DFT results

According to HSE06@PBE, LaInAl2O6 (space group #155) has a calculated minimum direct energy gap of 3.492 eV.
According to GW (G₀W₀@PBE), CuPt-ordered Ga2PAs (external pressure of 1 GPa) has a calculated electronic band gap of 1.87 eV. In the lab, GaP0.5As0.5 (alloy, F-43m) at ambient pressure shows a band gap of 2.05 eV.
According to HSE06+D3, C5H5NO (space group P41212) has an a-axis length of 5.688 Å, a c of 13.80 Å, a D_calc of 1.415 g/cm^3, an average nearest-neighbor distance of 1.116 Å, a shortest bond length from C to its first coordination sphere of 1.080 Å and a first-shell C bond distance (max.) of 1.082 Å. As measured, C5H5NO (P41212) has a = 5.663, c = 13.645 Å (295 K, diffraction).
According to r2SCAN+D3(BJ), NbVI6 (space group #162) (+1.5% strain along the [11-20] axis, no transverse cell relaxation) has an average nearest-neighbor distance of 2.802 Å, a shortest bond length from Nb to its first coordination sphere of 2.799 Å and a first-shell Nb bond distance (max.) of 2.802 Å.
According to HSE12, MgCuP (space group #129) has an elastic stiffness c13 of 71.24 GPa, an elastic stiffness c33 of 164.8 GPa, an elastic stiffness c44 of 66.23 GPa, a VRH Poisson's ratio of 0.276, a polycrystalline longitudinal sound velocity of 6.151 km s⁻¹ and an isotropic aggregate VS of 3.420 km s⁻¹.
At the PBEsol level, BaFeS2O8 (space group #164) ([0001] axis strained uniaxially by -1.5%) shows a volume per atom of 14.1 Å3/atom.
At the LDA level, CdIn2HfO6 (space group #187) shows an electronic density of states near the Fermi level (within about 0.2 eV) of 0.113 states/eV per atom.
According to SevenNet-l3i5 (machine-learned potential), Sc2MnCuAl4 (space group #38) has a softest optical mode frequency at q = 0 (negative if unstable) of 114.6 cm-1.
According to PBEsol+DMFT, Pd9NiIn2 (space group #123) has a calculated electronic band gap of 0.00 eV.
At the MGGAC level, AuNCO (space group #6) shows a median of the optical transition energies of 4.674 eV.
According to HSE06, copper(II) hexafluorozirconate (CuZrF6) (space group #14) has a net magnetization of 0.12 μB/atom.
According to PET-OMat-S (machine-learned potential), LuCuAl4Ge2 (space group #166) has an E_f of -0.32 eV per atom.
According to PET-OMat-S (machine-learned potential), PtNiGeSi (space group #99) has a polycrystalline shear modulus in the Voigt-Reuss-Hill approximation of 45.44 GPa, an E_Hill of 123.8 GPa, an elastic stiffness c11 of 157.9 GPa, an elastic stiffness c12 of 133.1 GPa, an elastic stiffness c13 of 125.5 GPa and an elastic stiffness c33 of 311.9 GPa.
At the DD-r2SCANH level, carbon tetrafluoride phase II shows a calculated minimum direct energy gap of 17.32 eV.
According to HSE06, LaYO2Te (space group I4mm) (-1.6% biaxial strain in the (001) plane) has an a-axis length of 3.948 Å, a c of 12.97 Å, a D_calc of 6.364 g/cm^3, an average nearest-neighbor distance of 2.504 Å, a shortest bond length from Te to its first coordination sphere of 3.462 Å and a first-shell Te bond distance (max.) of 4.439 Å.
According to r²SCAN, In7PAs4Sb2 (space group #160) (biaxially strained by +3% in the (10-10) plane) has a volume per atom of 31.1 Å3/atom.
According to MS0, IrSnSe4 (space group P2/m) (remark: doubtful: it includes the strain energy of another functional's geometry) has an E_f of -0.29 eV per atom.
At the GW (G₀W₀@PBEsol) level, C2H8ClNOSi (space group #2) shows a calculated electronic band gap of 7.94 eV.
According to r²SCAN, GdInS2 (space group #166) has an electron effective mass m* of 1.01 m₀.
According to r2SCAN+rVV10, Ti2Au2AlTl (space group #115) has a mh* (harmonic average over directions) of 0.927 m₀.
At the LDA level, NbCu7 (space group #225) (remark: doubtful: it includes the strain energy of another functional's geometry) shows an E_f of 0.27 eV per atom.
According to BEEF-vdW, Fe6InGaB (space group #174) (treated as non-magnetic) has a volume per atom of 11.7 Å3/atom.
At the OFR2 level, Sc4PbAsTe2 (space group #10) shows an E_f of -1.14 eV per atom.
According to r²SCAN, ytterbium oxysulfide (Yb2O2S) (space group #164) (external pressure of 3 GPa) (remark: 4f levels left out) has a mh* (harmonic average over directions) of 0.902 m₀, a polycrystalline shear modulus in the Voigt-Reuss-Hill approximation of 82.65 GPa, an E_Hill of 210.4 GPa, an elastic stiffness c11 of 257.6 GPa and an elastic stiffness c12 of 116.5 GPa.